Simulation summary

ruthenium palladium aluminum iodide (RuPd₄AlI₂), two-dimensional structure, +1% biaxial strain in its plane | PBEsol | theoretical band gap: 0.00 eV
tetragonal BaTiO3 in P4mm, -1% biaxial strain in the (001) plane | rigid-ion Morse (force field) (remark: doubtful) | volume: 12.7 Å³/atom; vs lab value: unstrained BaTiO3 (P4mm): volume = 12.86 Å³/atom (diffraction)
InGaBSb₃ in Cm, monoclinic, -1% uniaxial strain along [010] | PBE | average DOS within approximately ±0.4 eV of the Fermi level: 0.124 states/eV per atom | strain energy Es: 0.697 meV per atom | uniaxial tensile stress (negative in compression): -0.760 GPa
rock salt HfC, -2% uniaxial strain along [001] | PBEsol | volume: 12.1 Å³/atom
rubidium yttrium sulfide (RbYS₂) in R3̄m, rhombohedral, -2% biaxial strain in the (11-20) plane | PBEsol | strain energy Es: 6.854 meV per atom | average in-plane stress (tensile positive): -2.145 GPa
lithium silver chloride (LiAgCl₂) in R3̄m, rhombohedral, -2% uniaxial strain along [0001] | r²SCAN+rVV10 | direction-averaged hole mass mh (harmonic mean): 1.038 m_e | strain energy Es: 0.966 meV per atom | uniaxial tensile stress (negative in compression): -0.764 GPa
cobalt platinum nickel silicide (CoPtNi₂Si₄) in Pm, monoclinic, -1% uniaxial strain along [001] | r2SCAN | a: 5.179 Å | lattice parameter b: 3.389 Å | cell parameter along the c axis: 5.728 Å | density: 7.990 g/cc | mean nearest-neighbour distance: 2.292 Å | shortest Ni–neighbor distance in the first coordination shell: 2.235 Å
barium gold oxide (Ba₃Au₂O₆) in I4/mmm, tetragonal | MACE-MPA-0 (machine-learned potential) | E_f: -1.57 eV/atom
intermetallic Co₃Pd in Imm2, orthorhombic, spins ferromagnetic | PBEsol | E_f: 0.08 eV/atom
beryllium zinc oxide (Be₃ZnO₄) in I4̄2m, tetragonal, +1.5% biaxial strain in the (001) plane, other dimensions held | PBEsol (remark: without LO-TO splitting) | highest phonon wavenumber at q = 0 (without LO–TO splitting): 757 1/cm
zirconium hafnium nitride (ZrHfN₂) in P4/mmm, tetragonal | r2SCAN | average DOS within approximately ±0.2 eV of the Fermi level: 0.299 states/eV per atom | mean Fermi velocity ⟨vF⟩: 10.54 10⁵ m/s
intermetallic NiAl in R3̄m, rhombohedral | PBE | E_f: -0.42 eV/atom; vs lab value: NiAl (B2, Pm-3m): formation enthalpy = -120 kJ/mol
SnGeBi₄Te₈ in C2/m, monoclinic, -0.75% biaxial strain in the (001) plane | r²SCAN+rVV10 | average DOS within approximately ±0.4 eV of the Fermi level: 0.417 states/eV per atom
Y₂O₂Te in I4/mmm, tetragonal | r2SCAN | volume: 19.2 Å³/atom
yttrium aluminum selenide (YAlSe₃) in P6₃/mmc, hexagonal | PBEsol | volume: 25.1 Å³/atom
TiSn₂Si₃O₁₂ in P2, monoclinic, -1% biaxial strain in the (100) plane | rigid-ion Morse (force field) | strain energy Es: 0.420 meV per atom | average in-plane stress (tensile positive): -0.418 GPa
L21 Cu₂CoSn | r2SCAN (remark: doubtful) | a: 6.022 Å | mean nearest-neighbour distance: 2.608 Å; vs lab value: a = 5.982 Å (Heusler)
Bi₂SeTe₂, two-dimensional structure | r2SCAN | theoretical direct band gap: 1.442 eV
SbB₅P₆ in Amm2, orthorhombic | GFN1-xTB (tight binding) | volume: 17.1 Å³/atom
AlPO₄ in I4̄, tetragonal | vdW-DF-cx | theoretical band gap: 5.90 eV; vs lab value: AlPO4 (phase not stated): optical gap = 8.1 eV
Ge₂S₃Se, two-dimensional structure, on the lattice of Sn2S3Se | PBE (remark: doubtful) | ionization potential (IP): 6.45 eV
yttrium scandium aluminum nitride (Y₂Sc₂AlN₅) in I4/mmm, tetragonal | PET-OMAD-S (machine-learned potential) | volume: 12.1 Å³/atom
Ga₂AlInAsBi₃ in Cm, monoclinic | PBEsol | volume: 30.7 Å³/atom
MgSiAs₂O₈ in Amm2, orthorhombic | r2SCAN | a: 5.797 Å | lattice parameter b: 6.396 Å | cell parameter along the c axis: 7.231 Å | density: 4.090 g/cc | mean nearest-neighbour distance: 1.715 Å | shortest Si–neighbor distance in the first coordination shell: 1.793 Å
In₄B₄As₃Sb₅ in Pmm2, orthorhombic, +0.75% uniaxial strain along [100] | PBEsol | average DOS within approximately ±0.4 eV of the Fermi level: 0.197 states/eV per atom | strain energy Es: 0.093 meV per atom | uniaxial tensile stress (negative in compression): 0.378 GPa
cotunnite-type PbBr2 in Pnma | PBEsol | density: 6.818 g/cc | mean nearest-neighbour distance: 2.974 Å | a: 7.951 Å | lattice parameter b: 4.679 Å | cell parameter along the c axis: 9.610 Å | mean distance between the Br site and its first-shell neighbors: 3.108 Å; vs lab value: density = 6.667 g/cm³, a = 8.068, b = 4.767, c = 9.466 Å (on the paper's own axes)
Mg₃Cd₃S₅Se in P3m1, trigonal | PBEsol | effective mass of electrons: 0.17 m_e
Al₄PSb₃ in P4̄m2, tetragonal, +1.5% shear strain between [001] and [110] | HSE06@PBE | theoretical direct band gap: 1.382 eV
SiGe in Pmma, orthorhombic, +3% biaxial strain in the (010) plane, other dimensions held | HSEsol | theoretical direct band gap: 0.948 eV
CdZnSnO4 in Pmc21, at 4 GPa | PBE | effective mass of electrons: 0.15 m_e
tin lead silicide (Sn₂Pb₃Si₃) in Cm, monoclinic | PET-OMat-S (machine-learned potential) | volume: 31.8 Å³/atom
WVS₂Se₂ in P3m1, trigonal | LDA | N(EF): 0.647 states/eV per atom | max. atomic spin moment ms: 0.000 μB